Computed values

Y-Pd-Hg compound Y3PdHg2 (P-3m1) by OFR2 -> enthalpy of formation -0.65 eV per atom
lanthanum vanadate (I41/a), started as I41/a by r²SCAN -> volume per atom 13.5 A^3/atom [measured: LaVO4 (P21/c): volume = 13.90 Å³/atom (293 K, diffraction)]
lutetium bismuth oxide LuBiO2 (R-3m) by optPBE-vdW -> N(E) within ~0.4 eV of E_F 0.165 states/eV per atom
SrCaZnN2 (I4mm) by SevenNet-l3i5 (machine-learned potential) -> Hill shear modulus 31.32 GPa, Hill Young's modulus E_H 81.10 GPa, stiffness matrix element C11 113.8 GPa, stiffness matrix element C12 33.07 GPa, stiffness matrix element C13 39.79 GPa, stiffness matrix element C33 144.7 GPa
Ta-V-Mo-Ru compound TaVMoRu (F-43m) by HSE (remark: doubtful) -> Fermi velocity averaged over the Fermi surface 3.167 10⁵ m/s
Y2Fe4SnSi3 (Amm2) by GGA-PBEsol (remark: doubtful: it relaxed to a cell whose proportions differ from the given one's by over 8%) -> longitudinal acoustic velocity (polycrystalline average) 5.769 km/s, speed of sound (shear waves, polycrystal) 2.912 km/s, Debye temperature from elastic constants 389.5 K
ZrSeTe (P-3m1) by rVV10 -> volume per atom 28.5 A^3/atom
211 MAX phase vanadium aluminum carbide, -1.5% biaxial strain in the (11-20) plane by HSE (remark: without LO-TO splitting) -> highest-frequency Γ mode without LO–TO splitting 740 cm-1
ScZn2NO2 (Cmc21), on the lattice of Zn2GaNO2 by HSE -> computed bandgap 3.79 eV
ordered Mg0.5Zn0.5Te (Pmc21), -2.4% biaxial strain in the (100) plane by CHGNet 0.3.0 (machine-learned potential) -> volume per atom 31.4 A^3/atom
MnSbO2I (P21/m) by AM05+U (remark: not the ground state) -> directional harmonic mean hole mass ⟨1/m_h*⟩⁻¹ 1.159 m₀, maximum local spin moment 4.566 μ_B
SrGeS2 (Pm) by WC -> volume per atom 22.8 A^3/atom
LiSr2AgO4 (P4/mmm), -1.5% uniaxial strain along [001] by GGA-PBEsol -> volume per atom 13.5 A^3/atom
cesium peroxide (Cmce), +2.25% uniaxial strain along [010], other dimensions held by HSE -> computed direct band gap 3.197 eV
TlYGeCl6 (P312), on the lattice of YTlGeBr6 by HSE -> computed bandgap 4.82 eV
barium strontium antimonide Ba2SrSb2 (P-3m1) by HSE -> computed bandgap 0.79 eV